BaHoFe2O5 (Pmma): theory against experiment

### Volume
| source | value | notes |
|---|---|---|
| experiment | 12.94 Å³/atom | diffraction |
| PBE+U | 13.4 Å³/atom | calculated |
| r2SCAN+U | 12.94 Å³/atom | calculated |